First-principles data

formula, space group, case, theory, computed E_g [eV], observed
MgSc2B6(10-10), P6/mmm, film thickness 18.6 Å, HSEsol, 0.00, -
La6CuSe5, C2/m, "(010) surface, 12.7 Å film", HSEsol, 0.00, -
Ti3PN, Cmcm, -, HSE, 0.00, -
PtSbSe, P2_13, -, GGA-PBEsol, 0.00, -
Hf5Te4(101), I4/m, film thickness 7.0 Å, HSEsol, 0.00, -
IrCo, P-3m1, -, HISS, 0.00, -
Ti4FePd3(110), P4/mmm, film thickness 8.0 Å, HSE, 0.00, -
Ir2CoNi, I-4m2, -, HSEsol, 0.00, -
Fe2Pt5Ni3, P4/mmm, "(110) surface, 7.6 Å film", HSE, 0.00, -
Pd4Cu3In2, C2/m, "(010) surface, 4.0 Å film", GGA-PBEsol, 0.00, -
Pd3Au3InSb, Pm, -, MS1, 0.00, -
Na8Mo2N4S3O, P1, -, HSE, 3.32, -
Sc2Te3 (scandium sesquitelluride), R-3c, "(0001) slab, film thickness 13.2 Å", HISS+SOC, 1.10, -
ordered BiSbS0.5Te2.5, Cm, "atomically thin sheet, 1-layer-thick film", PBE0@PBE, 1.66, -
Ca2AuO2Br(11-20), R-3m, film thickness 9.4 Å, HISS+SOC, 3.66, -
BeMg2ZnS4, C2, -, M05, 5.66, -
α-hafnium diantimonide, -, -, r²SCAN, 0.00, -
Sc4IrAu2In, C2/m, -, r²SCAN, 0.00, -
Pt (platinum), P6_3/mmc, "(10-10) slab, film thickness 9.5 Å", HSE, 0.00, "bulk Pt (phase not stated): band gap 0 eV (a metal, no gap)"
ordered Sn0.2Ge0.8S0.8Te0.2(11-20), R3m, film thickness 5.8 Å, HSE, 0.88, -
HfVTa4Si4, P4/m, -, mBEEF, 0.00, -
BaCdOS, -, "(11-20) surface slab, approximately 8 Å thick, indexed in the ordered unit cell, with Ca on the outermost Ba sites", HSE, 3.30, -
Co3Pt5(110), P4/mmm, film thickness 9.5 Å, GGA-PBEsol, 0.00, -
RbK2OsO4(100), I-4m2, film thickness 9.5 Å, r²SCAN, 0.00, -
Mo2IrCo, P4/mmm, -, HSE, 0.00, -
MgSnAt4, C2/m, "sheet, 2 layers", vdW-DF-cx, 1.64, -
ZrInTe, I4/mmm, "(100) surface, 6.0 Å film", HSE, 0.00, -
TiRh2, Cmmm, "(100) surface, 7.6 Å film", HSE, 0.00, -
BiSb3Te6, Pm, "sheet, 1 layer", GLLB-SC, 1.37, "bulk BiSb3Te6 (alloy, R-3m): band gap 0.17 eV (FTIR absorption edge)"
V2NiCu, P4/mmm, "(110) surface, 7.0 Å film", r²SCAN, 0.00, -
Y2RuNi, Fm-3m, -, HSEsol, 0.00, -
ordered Hf0.5Ti2.5Ni2Zn, I4/mmm, -, r²SCAN, 0.00, -